Calculations on SrNbNO2 (Ima2) with r2SCAN yield an a-axis length of 7.997 Å, a unit cell dimension b of 5.767 Å and a c-axis lattice parameter of 5.832 Å.

With r2SCAN, we obtain for B substituting for C in Si11C (P3m1) (1 in 4) an a-axis length of 3.714 Å, a c-axis lattice parameter of 18.65 Å, a d$_{avg}$ (doped site to nearest atom) of 2.017 Å and a relative change in volume per atom of 0.264 %.

With r2SCAN, we obtain for Mg4Rh3Cu (I4/mmm) an a-axis length of 4.380 Å, a c-axis lattice parameter of 12.31 Å, a mass per unit volume of 6.603 g cm⁻³, a mean nearest-neighbor separation of 2.662 Å and a shortest interatomic contact of 2.650 Å.

With r2SCAN, we obtain for Ti$_5$CuSb$_2$ (C2/c) an a-axis length of 11.59 Å, a unit cell dimension b of 10.40 Å and a c-axis lattice parameter of 5.122 Å.

With r2SCAN, we obtain for N on the C site (site 6 of 8) in TiSi$_7$C$_8$ (Cm) (1 in 16) an a-axis length of 21.20 Å, a unit cell dimension b of 3.088 Å, a c-axis lattice parameter of 5.363 Å, a ⟨d$_{NN}$⟩ (dopant site, 4-fold coordination) of 1.925 Å and a relative change in volume per atom of -0.569 %.

With r2SCAN, we obtain for PtAs (P-3m1) an a-axis length of 3.846 Å and a c-axis lattice parameter of 6.055 Å.

With r²SCAN+D3(BJ), we obtain for Pt$_4$S$_3$Se$_3$Te$_2$ (Cm) an a-axis length of 21.79 Å, a unit cell dimension b of 3.737 Å, a c-axis lattice parameter of 6.463 Å, a mass per unit volume of 9.018 g cm⁻³, a mean nearest-neighbor separation of 2.493 Å and a conventional unit cell angle β of 106.7 degrees.

Calculations on Au on the Ni site (site 2 of 4) in MnFe$_6$Ni$_7$ (P4/mmm) (14.3% Au) with PBEsol yield an a-axis length of 2.528 Å, a c-axis lattice parameter of 24.93 Å, a ⟨d$_{NN}$⟩ (dopant site, 12-fold coordination) of 2.689 Å and a relative change in volume per atom of 6.489 %.

Calculations on Hg on the Ga site in Ti$_4$GaC$_2$S (P-6m2) (1 in 4) with r2SCAN yield an a-axis length of 3.141 Å, a c-axis lattice parameter of 12.38 Å, a ⟨d$_{NN}$⟩ (dopant site, 12-fold coordination) of 3.014 Å and a relative change in volume per atom of 1.270 %.

Calculations on Ca substituting for Ba (7-fold site) in orthorhombic Ba2SiO4 (Pnma) (1 in 8) with r2SCAN yield an a-axis length of 7.446 Å, a unit cell dimension b of 5.748 Å, a c-axis lattice parameter of 10.16 Å, a ⟨d$_{NN}$⟩ (dopant site, 7-fold coordination) of 2.577 Å and a relative change in volume per atom of -2.827 %.

Calculations on SrCa$_2$O$_3$ (P-3m1) with HSE06 yield an a-axis length of 3.482 Å, a c-axis lattice parameter of 8.549 Å, a mass per unit volume of 3.992 g cm⁻³, a mean nearest-neighbor separation of 2.449 Å and a shortest interatomic contact of 2.433 Å.

With r2SCAN, we obtain for Sn on the Ga site in TaMn$_2$Ga (P4/mmm) (1 in 8) (remark: doubtful: the cells may be in different spin or electronic states, so their differences needn't come from the stated change) an a-axis length of 4.231 Å, a c-axis lattice parameter of 3.268 Å, a ⟨d$_{NN}$⟩ (dopant site, 14-fold coordination) of 2.896 Å and a relative change in volume per atom of 6.634 %.

With PBEsol, we obtain for a (110)-oriented film of Sc$_2$NiAl (about 9 Å thick) an a-axis length of 4.535 Å, a unit cell dimension b of 6.645 Å, a mean nearest-neighbor separation of 2.641 Å and a vertical distance between the top and bottom atoms of 6.910 Å.

With PBEsol, we obtain for SrCaSi (P31m) an a-axis length of 7.973 Å and a c-axis lattice parameter of 4.789 Å.

Calculations on Bi on the Sn site in Ag$_2$FeSnS$_4$ (Fmm2) (1 in 4) with PBEsol yield an a-axis length of 7.882 Å, a unit cell dimension b of 7.795 Å, a c-axis lattice parameter of 11.51 Å, a ⟨d$_{NN}$⟩ (dopant site, 4-fold coordination) of 2.675 Å and a relative change in volume per atom of 1.354 %.

With PBEsol, we obtain for Co$_3$ZnGa$_2$ (P4/mmm) an a-axis length of 2.836 Å and a c-axis lattice parameter of 8.492 Å.

Calculations on Mn on the Mg site in spinel Mg$_2$VO$_4$ (1 in 8) with PBEsol yield an a-axis length of 8.338 Å, a ⟨d$_{NN}$⟩ (dopant site, 6-fold coordination) of 2.064 Å and a relative change in volume per atom of 0.366 %.

With r2SCAN, we obtain for Si on the In site in ordered In$_{0.2}$Al$_{0.8}$P (Cm) (1 in 5) an a-axis length of 12.97 Å, a unit cell dimension b of 3.909 Å, a c-axis lattice parameter of 9.583 Å, a ⟨d$_{NN}$⟩ (dopant site, 4-fold coordination) of 2.292 Å and a relative change in volume per atom of -1.548 %.

Calculations on Sm$_2$SbO$_2$ (I4/mmm) with PBEsol yield an a-axis length of 3.878 Å, a c-axis lattice parameter of 13.44 Å, a mass per unit volume of 7.469 g cm⁻³, a mean nearest-neighbor separation of 2.507 Å and a shortest interatomic contact of 2.253 Å. As measured, it has a = 3.922 Å (single crystal, 293 K, single-crystal X-ray diffraction).

Calculations on Zn on the Bi site in Fr$_2$AgBiCl$_6$ (Fm-3m) (1 in 4) with r2SCAN yield an a-axis length of 10.70 Å and a relative change in volume per atom of -4.398 %.

Calculations on I on the Te site (next to 2 Hg and 2 Mg) in MgHg$_2$Te$_3$ (Cm) (1 in 18) with r2SCAN yield an a-axis length of 8.077 Å, a unit cell dimension b of 13.95 Å, a c-axis lattice parameter of 7.571 Å, a ⟨d$_{NN}$⟩ (dopant site, 4-fold coordination) of 3.174 Å and a relative change in volume per atom of 1.763 %.

With r2SCAN, we obtain for NaTl$_2$MnCl$_6$ (I4/m) an a-axis length of 6.923 Å and a c-axis lattice parameter of 10.76 Å.

Calculations on HfMoWO9 (P4mm) with r2SCAN yield an a-axis length of 3.844 Å, a c-axis lattice parameter of 12.05 Å, a mass per unit volume of 5.615 g cm⁻³, a mean nearest-neighbor separation of 1.889 Å and a mean separation ⟨d⟩ between hafnium and its 5 closest neighbors of 1.987 Å.

With PBEsol, we obtain for Zn on the Ag site (site 1 of 2) in MnAu$_{12}$Ag$_3$ (P4/mmm) (1 in 6) an a-axis length of 4.102 Å, a c-axis lattice parameter of 15.86 Å, a ⟨d$_{NN}$⟩ (dopant site, 12-fold coordination) of 2.846 Å and a relative change in volume per atom of -0.514 %.

With PBEsol, we obtain for F substituting for O (site 3 of 3) in Gd2Ge2O7 (C2/m) (1 in 21) an a-axis length of 7.129 Å, a unit cell dimension b of 9.218 Å, a c-axis lattice parameter of 4.986 Å, a d$_{avg}$ (doped site to nearest atom) of 1.955 Å and a relative change in volume per atom of 1.117 %.

With HSE06, we obtain for BaSe3 (Cmcm) an a-axis length of 8.538 Å, a unit cell dimension b of 10.79 Å, a c-axis lattice parameter of 5.989 Å, a mass per unit volume of 4.503 g cm⁻³, a mean nearest-neighbor separation of 2.585 Å and a shortest interatomic contact of 2.353 Å. Experiment gives BaSe3 (BaS3 type, P-421m) a density of 5.52 g/cm³ (X-ray powder diffraction).

With r²SCAN+rVV10, we obtain for P substituting for Te (site 4 of 4) in Sn4AsTe7 (P-3m1) (1 in 21) an a-axis length of 4.201 Å, a c-axis lattice parameter of 23.99 Å, a ⟨d$_{NN}$⟩ (dopant site, 6-fold coordination) of 2.879 Å and a relative change in volume per atom of -1.578 %.

Calculations on Al on the Ni site in K$_2$PdNiH$_6$ (P-3m1) (1 in 6) with r2SCAN yield an a-axis length of 5.636 Å, a c-axis lattice parameter of 4.952 Å, a ⟨d$_{NN}$⟩ (dopant site, 6-fold coordination) of 1.836 Å and a relative change in volume per atom of 0.454 %.

Calculations on F on the N site in marcasite-type ruthenium dinitride (1 in 16) with r2SCAN yield an a-axis length of 4.078 Å, a unit cell dimension b of 4.904 Å, a c-axis lattice parameter of 2.760 Å, a d$_{avg}$ (doped site to nearest atom) of 2.092 Å and a relative change in volume per atom of 2.464 %.

With PBEsol, we obtain for Sr$_2$Ag$_3$ZnAl$_4$ (P-4m2) an a-axis length of 4.424 Å and a c-axis lattice parameter of 10.80 Å.

With HSE06, we obtain for Pt on the Ta site in orthorhombic lanthanum orthotantalate (1 in 4) an a-axis length of 3.905 Å, a unit cell dimension b of 14.76 Å, a c-axis lattice parameter of 5.611 Å, a ⟨d$_{NN}$⟩ (dopant site, 6-fold coordination) of 1.977 Å and a relative change in volume per atom of -1.650 %.

With HSE06, we obtain for As on the P site in Mg$_2$PN$_3$ (Cmc2$_1$) (8.33% As) an a-axis length of 9.732 Å, a unit cell dimension b of 5.654 Å, a c-axis lattice parameter of 4.732 Å, a ⟨d$_{NN}$⟩ (dopant site, 4-fold coordination) of 1.773 Å and a relative change in volume per atom of 0.966 %.